Computed values

As measured, RbGeI3 (Pm-3m) has a volume of 43.07 Å³/atom (diffraction). At the r2SCAN level, cubic rubidium germanium triiodide shows an average volume per atom of 42 Å³ per atom. At the Stillinger-Weber (force field) level, ordered CdS0.75Se0.25 [P-43m, cubic] (-2% uniaxial strain along [110]) shows an average volume per atom of 25 Å³ per atom. According to PET-OMat-S (machine-learned potential), Co1 Ge1 Ni1 Si1 [Pmm2, orthorhombic] (remark: doubtful: it relaxed to a cell whose proportions differ from the given one's by over 8%) has an average volume per atom of 12 Å³ per atom. According to EAM (force field), Fe2 Ni5 Pt1 [Pmm2, orthorhombic] (+1% uniaxial strain along [001]) has an average volume per atom of 11 Å³ per atom. At the WC level, ordered ZnSe0.5Te0.5 [P-6m2, hexagonal] shows an average volume per atom of 21 Å³ per atom. According to PBE, C1 Hf4 N4 Zr1 [R3m, rhombohedral] (-1% biaxial strain in the (0001) plane) has an average volume per atom of 12 Å³ per atom. According to CHGNet 0.3.0 (machine-learned potential), TaW3C2 [P63/mmc] (at 4 GPa) has an average volume per atom of 13 Å³ per atom. At the PBEsol level, Ca1 Na2 O4 Zr1 [C2/m, monoclinic] shows an average volume per atom of 13 Å³ per atom. According to LDA, In1 Tl1 [R-3m, rhombohedral] has an average volume per atom of 26 Å³ per atom. As measured, unstrained LaRh3B (Pm-3m) has a volume of 15.42 Å³/atom (diffraction). At the revPBE level, LaRh3B [Pm-3m] (+0.75% uniaxial strain along [001]) shows an average volume per atom of 16 Å³ per atom. According to PET-OMAD-S (machine-learned potential), Ge1 N8 Si2 Sn3 [Pm, monoclinic] (-1.5% biaxial strain in the (001) plane) has an average volume per atom of 13 Å³ per atom. At the PBE+U level, Pb2ZrTiO6 (lead zirconate titanate 50/50) [Amm2, orthorhombic] shows an average volume per atom of 14 Å³ per atom. In experiments on Li1 O4 V2 (Fd-3m), the volume is 10.00 Å³/atom (295 K, diffraction). At the MACE-MPA-0 (machine-learned potential) level, Li1 O4 V2 [P2/m, monoclinic] shows an average volume per atom of 11 Å³ per atom. According to PBE, ordered Mg0.25Zn0.75O [Cm, monoclinic] (+3% uniaxial strain along [001]) has an average volume per atom of 12 Å³ per atom. According to MACE-MPA-0 (machine-learned potential), CaSn2CdO4 [Pm] has an average volume per atom of 19 Å³ per atom. According to PET-OMat-S (machine-learned potential), C1 N1 Ti2 [Pmm2, orthorhombic] (-1.2% biaxial strain in the (100) plane) has an average volume per atom of 10 Å³ per atom. At the MACE-MPA-0 (machine-learned potential) level, Co1 Lu4 Sn8 [Pmm2, orthorhombic] (+1% biaxial strain in the (001) plane) shows an average volume per atom of 24 Å³ per atom. According to LDA, Al1 Ge1 H1 Pb1 [P3m1, trigonal] has an average volume per atom of 18 Å³ per atom. According to PBEsol, Cl4 Cs1 La1 [R-3m, rhombohedral] has an average volume per atom of 33 Å³ per atom. According to PBEsol, YCrO3 [Pnma] (-1.5% biaxial strain in the (001) plane) (remark: not the ground state) has an average volume per atom of 11 Å³ per atom. According to SevenNet-l3i5 (machine-learned potential), O8 Si2 Ta1 Y1 [I-4m2, tetragonal] (+2% uniaxial strain along [100]) has an average volume per atom of 11 Å³ per atom. At the PBEsol level, SnSi2GeSe8 [P2] shows an average volume per atom of 30 Å³ per atom. At the PBEsol level, Bi2 La1 [Cmce, orthorhombic] shows an average volume per atom of 32 Å³ per atom. According to PET-OMat-S (machine-learned potential), Ge1 Si1 V1 [F222, orthorhombic] (+1.6% biaxial strain in the (010) plane) has an average volume per atom of 14 Å³ per atom.